Simulation summary

Crystal; Symmetry; System; Theory; Remark; Result; measured
Al2B3N4P; Imm2; +1.12% shear strain between [001] and [100]; PBE; -; wavenumber of the lowest-lying optical phonon at the Brillouin zone centre (negative if imaginary) 209.1 cm⁻¹; -
ordered Ga0.5Al0.5Bi; P3m1; -; PBE+D3; -; V/N 32.9 Å^3/atom; -
SrFeO2; P4/mmm; spins alternating (110) planes; WC; -; "largest local spin magnetic moment μ_spin 3.233 μB; energy difference E − E(FM start) 118.2 meV per Fe atom"; SrFeO2 (P4/mmm): ordered moment 3.6 μB (for Fe, at 10 K, by neutron diffraction, on a powder)
PrCo4P12; Im-3; -; PBE; -; ΔHf -0.56 eV/atom; -
Hf3SnO8; Cmmm; -; PBE; -; ΔHf -2.88 eV/atom; -
NbTaC2; P4/mmm; -; AM05; -; "elastic constant C13 151.3 GPa; elastic constant C33 718.8 GPa; elastic constant C44 172.8 GPa; Hill-averaged Poisson ratio 0.240; longitudinal wave velocity of the polycrystalline aggregate 7.419 km s⁻¹; polycrystalline transverse sound velocity 4.340 km s⁻¹"; -
Sr2CaTa3O9; Cmmm; -; PBE; doubtful: it includes the strain energy of another functional's geometry; ΔHf -2.78 eV/atom; -
SnS2; I-42d; -; PBE; doubtful: it includes the strain energy of another functional's geometry; ΔHf -0.29 eV/atom; SnS2 (berndtite, P-3m1): formation enthalpy -40 kcal/mol
Sc5InN6; C2/m; +1% biaxial strain in the (001) plane, other dimensions held; SevenNet-l3i5 (machine-learned potential); -; "strain energy per atom 3.243 meV atom⁻¹; mean in-plane stress σ∥ (positive = tensile) 4.287 GPa"; -
InAl5N6; Cm; -; r2SCAN; doubtful; hole effective mass mh* harmonically averaged over directions 1.286 m0; -
ZrMoN2; P-3m1; biaxially strained by +2% in the (11-20) plane; LDA; -; "electronic DOS in a window of about ±0.2 eV centered on the Fermi energy 0.303 states/eV per atom; strain energy per atom 17.05 meV atom⁻¹; mean in-plane stress σ∥ (positive = tensile) 12.75 GPa"; -
Sr2AlTaO6; P4/mmm; biaxially strained by +1% in the (001) plane; r2SCAN; -; "length of lattice vector a 3.971 Å; lattice constant c 7.759 Å; D_calc 6.502 g/cm³; average distance from each atom to its closest neighbor 2.088 Å; shortest Ta–X distance (X in the first shell) 1.954 Å; longest Ta–neighbour distance in the first coordination sphere 1.986 Å"; -
ordered Ta0.5Nb0.5HfSi2; Pmmm; -; PBEsol; -; "D_calc 9.546 g/cm³; average distance from each atom to its closest neighbor 2.642 Å; length of lattice vector a 3.678 Å; b-axis length 4.630 Å; lattice constant c 7.592 Å; mean bond length between the Hf site and its 12 nearest neighbours 2.864 Å"; -
CoNi3Ge2Si2; Pm; -; PBEsol; -; V/N 12.3 Å^3/atom; -
TaPF; P3m1; -; rev-vdW-DF2; -; V/N 16.7 Å^3/atom; -
antifluorite Na2Se; -; -; PBEsol; -; calculated lowest direct bandgap 1.986 eV; -
MnGa2O4; Fd-3m; -; PBE+U; -; largest local spin magnetic moment μ_spin 4.580 μB; ordered moment 3.6 μB (spinel, for Mn, Mn2+ on tetrahedral A sites, neutron diffraction)
In3TeSeS; Cm; -; PBE+D3(BJ); -; calculated band gap Eg 0.38 eV; -
Pt2PdGe2; Amm2; under an applied pressure of 2.5 GPa; PBE; -; electronic DOS in a window of about ±0.2 eV centered on the Fermi energy 0.395 states/eV per atom; -
ordered Hf0.5Zr0.5Cl4; P-1; biaxially strained by -1.2% in the (100) plane; PBE+D3(BJ); -; V/N 27.1 Å^3/atom; -
Mo3Fe3Ge2; Pmmm; under uniaxial strain of -4.5% in the [100] direction; PBE; -; "electronic DOS in a window of about ±0.2 eV centered on the Fermi energy 0.852 states/eV per atom; spin polarization around the Fermi energy -26.45 %; largest local spin magnetic moment μ_spin 2.295 μB; strain energy per atom 7.490 meV atom⁻¹; uniaxial normal stress (compression negative) -4.016 GPa"; -
TiMo; Cmmm; under uniaxial strain of +1% in the [010] direction; LDA; -; V/N 15.2 Å^3/atom; -
CaLi2; I4/mmm; -; AM05; -; V/N 27.6 Å^3/atom; CaLi2 (Fd-3m): volume 28.94 Å³/atom (diffraction)
Ce2SnSiO8; I-4m2; -2% biaxial strain in the (110) plane; PBE; -; "length of lattice vector a 7.207 Å; lattice constant c 6.521 Å; D_calc 5.448 g/cm³; average distance from each atom to its closest neighbor 1.881 Å; shortest Ce–X distance (X in the first shell) 2.228 Å; longest Ce–neighbour distance in the first coordination sphere 2.400 Å"; -